compound & space group & system & theory & remark & me* [m_0] & expt. \\
\hline
Mo1 Se2 & P-6m2, No. 187 & at p = 2 GPa & vdW-DF-cx & - & 0.59 & Mo1 Se2 (1H monolayer, P63/mmc): electron mass 0.8 m_e (monolayer, temperature dependence of Shubnikov-de Haas oscillation amplitude) \\
chalcopyrite CuAlTe2 & - & -2.25% [001] uniaxial strain & GLLB-SC & - & 0.14 & - \\
Ir1 O6 Sc3 & R-3, No. 148 & biaxially strained by +0.5% in the (0001) plane & DFT (PBEsol) & doubtful & 2.55 & - \\
C7H8N4Te & P21, No. 4 & - & r²SCAN+D4 & doubtful & 4.57 & - \\
In1 K1 Se2 & I-42d, No. 122 & - & DFT (r2SCAN) & - & 0.29 & - \\
C4H10Te & P1 & - & optB88-vdW & - & 0.83 & - \\
Br3 C2 N1 & P21/c, No. 14 & at p = 1.5 GPa & r²SCAN+D3(BJ) & - & 2.07 & - \\
ordered Mg0.8Hg0.2O & C2/m, No. 12 & - & DFT (PBEsol) & - & 0.29 & - \\
Br1 Cl5 Cs2 Ni1 & I4mm, No. 107 & biaxially strained by +2.4% in the (001) plane & DFT (PBEsol) & doubtful & 0.97 & - \\
Mg3 O8 P2 & Cmce, No. 64 & biaxially strained by -1% in the (001) plane & DFT (r2SCAN) & - & 0.45 & - \\
Ag1 O2 Sc1 & P3m1, No. 156 & - & DFT (PBEsol) & - & 0.42 & - \\
Ag1 Mg1 Sc1 Se3 & Cm, No. 8 & same cell size and shape as MgAgGaSe3 & rSCAN & - & 1.65 & - \\